Au2GaGe2 (Cmc21) (on the lattice of Au2GaSn2) was studied in HSE06 hybrid DFT, where its calculated E_gap equals 0.0 eV. antimony pentachloride (P21/c) (under 4 GPa) was studied in r2SCAN+D4, where its mean atomic volume equals 23 Å³ per atom. In the lab, SbCl5 (P21/c) at ambient pressure shows a volume of 27.27 Å³/atom (diffraction). Within r2SCAN meta-GGA, calcite-type iron borate (ε = +2% along [0001], all other strain components zero) is found to have a hole effective mass (harmonic mean over directions) of 1.040 m0, a maximum local spin moment of 4.115 Bohr magnetons, an energy relative to the unstrained structure of 2.351 meV/atom and an axial stress under uniaxial loading (tensile positive) of 4.781 GPa. Experiment gives unstrained FeBO3 (R-3c) an ordered moment of 4.7 μB (for Fe, at 77 K). Within SOGGA, Mn3Fe2Co3 (Pmm2) (remark: doubtful) is found to have a net spin moment of 0.0 Bohr magnetons per atom. LiIn2S3I (Cm) (on the lattice of LiIn2Se3I) was studied in HSE06 hybrid DFT, where its average nearest-neighbor distance ⟨dNN⟩ equals 2.535 Å and its mean first-shell distance ⟨R⟩ for the S site equals 2.536 Å. Sb6MoO12 (R-3) was studied in PBEsol0, where its calculated E_gap equals 3.6 eV. Pb2SiC (R3m) was studied in r2SCAN meta-GGA, where its calculated density equals 8.668 g cm⁻³, its average nearest-neighbor distance ⟨dNN⟩ equals 2.382 Å, its a-axis length equals 3.379 Å, its lattice parameter c equals 52.83 Å and its average nearest-neighbor distance at the 4-coordinate Pb site equals 3.011 Å. Within AM05, NiZnAs (P4/nmm) (remark: doubtful: it includes the strain energy of another functional's geometry) is found to have a ΔE relative to F-43m of -51.69 meV/atom. RePt6Zn (P4/mmm) was studied in r2SCAN meta-GGA, where its N(E) within ~0.2 eV of EF equals 0.721 states/eV per atom. Within rev-vdW-DF2, Hf2TeOH2Br2 (Pm) is found to have an absorption edge at α = 10 μm⁻¹ of 1.976 eV, a reflectance at 589 nm of 27.46 %, a real refractive index (589 nm) of 3.029, an absorption index k at 589 nm of 0.686, a real refractive index (193 nm) of 1.868 and an absorption index k at 193 nm of 1.723. Within DFT-LDA, GeSSe (I212121) (remark: doubtful: it includes the strain energy of another functional's geometry) is found to have a formation energy from the elements of -0.3 eV/atom. In7PN4Sb2 (R3m) was studied in GAM, where its calculated E_gap equals 0.0 eV. LaAlO (P4/nmm) ((001) biaxial strain, ε = +2%) was studied in r2SCAN meta-GGA, where its mean atomic volume equals 23 Å³ per atom. C16H4F6P2O2 (P-1) was studied in DD-RSH-CAM, where its calculated E_gap equals 3.0 eV. Au2NiSn (R3m) (applied [1-100]–[0001] shear of +3.6%) was studied in r2SCAN meta-GGA, where its N(E) within ~0.2 eV of EF equals 0.521 states/eV per atom, its average electron speed at the Fermi level equals 6.495 10⁵ m/s, its energy relative to the unstrained structure equals 0.961 meV/atom and its tangential stress equals 0.499 GPa. U3O8 (Cmmm) (started as Cmmm) was studied in BEEF-vdW, where its net spin moment equals 0.2 Bohr magnetons per atom. Within DFT (PBEsol), HgCd6S7 (R3m) is found to have a mean atomic volume of 25 Å³ per atom. Within PET-OMat-S (machine-learned potential), lutetium sulfide (Pnma) (uniaxially strained by +2% along [001]) is found to have an energy relative to the unstrained structure of 1.796 meV/atom and an axial stress under uniaxial loading (tensile positive) of 1.383 GPa. Nb2Sn2S7Se (P3m1) was studied in PBEsol+DMFT, where its calculated E_gap equals 0.0 eV. Ba2AlP2 (Cmc21) (at the lattice parameters of Ba2InP2) was studied in r2SCAN meta-GGA (remark: doubtful), where its N(E) within ~0.2 eV of EF equals 0.308 states/eV per atom. β-indium monoselenide was studied in SevenNet-l3i5+D3(BJ) (machine-learned potential), where its mean atomic volume equals 30 Å³ per atom. Sc3CoGa3Ge2 (P-62m) (uniaxially strained by -0.75% along [1-100]) was studied in AM05, where its N(E) within ~0.2 eV of EF equals 0.314 states/eV per atom. Mg2HgZnS4 (I-42m) was studied in DFT (PBEsol), where its mean atomic volume equals 22 Å³ per atom. C7H6N2S8 (C2) was studied in HSE06+D3(BJ) (remark: doubtful: a missing or small moment may come from starting with too little spin, or none), where its N(E) within ~0.4 eV of EF equals 0.108 states/eV per atom.